Simulation summary

| formula | case | functional | computed smallest direct gap [eV] | experimental value |
|---|---|---|---|---|
| zincblende aluminum nitride | ε = +2.4% along [111], all other strain components zero | PBE0 | 6.118 | AlN (F-43m): smallest direct gap = 5.93 eV (film, spectroscopic ellipsometry) |